Simulation summary

PET-OMAD-S (machine-learned potential) run on fergusonite LaNbO4 in C2/c, no. 15 (remark: without LO-TO splitting) finished: ω_max(Γ) = 760 cm-1 [measured: highest zone-centre phonon 803 cm⁻¹ (at room temperature, by Raman spectroscopy, on a polycrystal)]
MACE-MPA-0 (machine-learned potential) run on rubidium selenide (RbSe2) in I4/mmm, no. 139 (remark: without LO-TO splitting) finished: ω_max(Γ) = 286 cm-1